First-principles data

## MnP-type palladium monosilicide (space group #62)
PBEsol results
lattice constant a: 5.5593 Å
b lattice parameter: 3.436 Å
c-axis length: 6.0857 Å
experimental value: a = 5.65, b = 3.4, c = 6.15 Å (powder, X-ray diffraction, on the paper's own axes)

## ferroelectric orthorhombic (Pca2_1) ZrO2 with 3.12% uncompensated oxygen vacancies (per O site), supercell of Zr32O62, σ_ij = 0 for all components
r²SCAN results
remark: not checked against measurements
a: 5.282 Å
b lattice parameter: 5.074 Å
unit-cell parameter c: 5.079 Å